{"compound": "Pt₃IrGe₂Si₂", "space_group": "No. 6", "method": "DFT-PBE", "electronic density of states near the Fermi level (within about 0.2 eV) [states/eV per atom]": 0.272}
{"compound": "Ti₄CN₂", "space_group": "No. 139", "method": "DFT-PBE", "electronic density of states near the Fermi level (within about 0.2 eV) [states/eV per atom]": 0.617}
{"compound": "SnInAg₂", "space_group": "No. 187", "method": "DFT (LDA)", "electronic density of states near the Fermi level (within about 0.2 eV) [states/eV per atom]": 0.365}
{"compound": "fcc iridium", "method": "DFT-r2SCAN", "electronic density of states near the Fermi level (within about 0.2 eV) [states/eV per atom]": 0.874, "mean Fermi speed [10⁵ m/s]": 8.241, "arithmetic mean of the Voigt and Reuss shear moduli [GPa]": 233.0, "Young's modulus E in the Hill approximation [GPa]": 576.2, "single-crystal elastic constant C11 [GPa]": 619.1, "single-crystal elastic constant C12 [GPa]": 237.4, "experiment": "shear modulus = 217 GPa, Young's modulus = 517 GPa (fcc, 293 K, static), C11 = 580 GPa (single crystal, 300 K), C12 = 242 GPa (single crystal, 300 K)"}
{"compound": "AgSr₂O₄", "space_group": "No. 139", "system": "[100] axis strained uniaxially by +1%", "method": "DFT-PBE", "remark": "doubtful", "electronic density of states near the Fermi level (within about 0.2 eV) [states/eV per atom]": 0.183}
{"compound": "AlCo₂Ti", "space_group": "No. 123", "method": "DFT-PBE", "electronic density of states near the Fermi level (within about 0.2 eV) [states/eV per atom]": 0.559, "mean Fermi speed [10⁵ m/s]": 2.925, "spin polarisation near the Fermi level [%]": 42.54, "highest spin magnetic moment among all atomic sites [μB]": 0.646, "experiment": "AlCo2Ti (Fm-3m): ordered moment = 0.35 μB (for Co)"}
{"compound": "ordered Sn₀.₃₇₅Si₀.₁₂₅Ge₀.₅", "space_group": "No. 38", "system": "[001] axis strained by +1.6%, remaining dimensions unchanged", "method": "PBE+SOC", "electronic density of states near the Fermi level (within about 0.2 eV) [states/eV per atom]": 0.097}
{"compound": "IrPtGeSi", "space_group": "No. 31", "system": "[010] axis strained uniaxially by +1%", "method": "DFT-PBE", "electronic density of states near the Fermi level (within about 0.2 eV) [states/eV per atom]": 0.161, "strain energy [meV/atom]": 1.217, "uniaxial normal stress (compression negative) [GPa]": 2.505}